## Y4MgZnS8 (F-43m)
HSE06 hybrid DFT results
calculated VBM–CBM gap: 2.14 eV

## SiC (silicon carbide) (P63/mmc), (10-10) face, 12.4 Å thick film
DFT-LDA results
calculated VBM–CBM gap: 0.00 eV
expt.: bulk SiC (phase not stated): band gap = 3.23 eV (one of several polytypes)

## MoSSe (P-3m1), sheet, 4 layers
r2SCAN+rVV10 results
calculated VBM–CBM gap: 0.80 eV
expt.: MoSSe (P3m1): band gap = 1.96 eV (film, 1 layer, 13 K, scanning tunnelling spectroscopy)

## Sn (tin), thin film exposing the (111) face, approximately 8 Å thick, with Ge on the outermost Sn sites
HSE06 hybrid DFT results
calculated VBM–CBM gap: 0.00 eV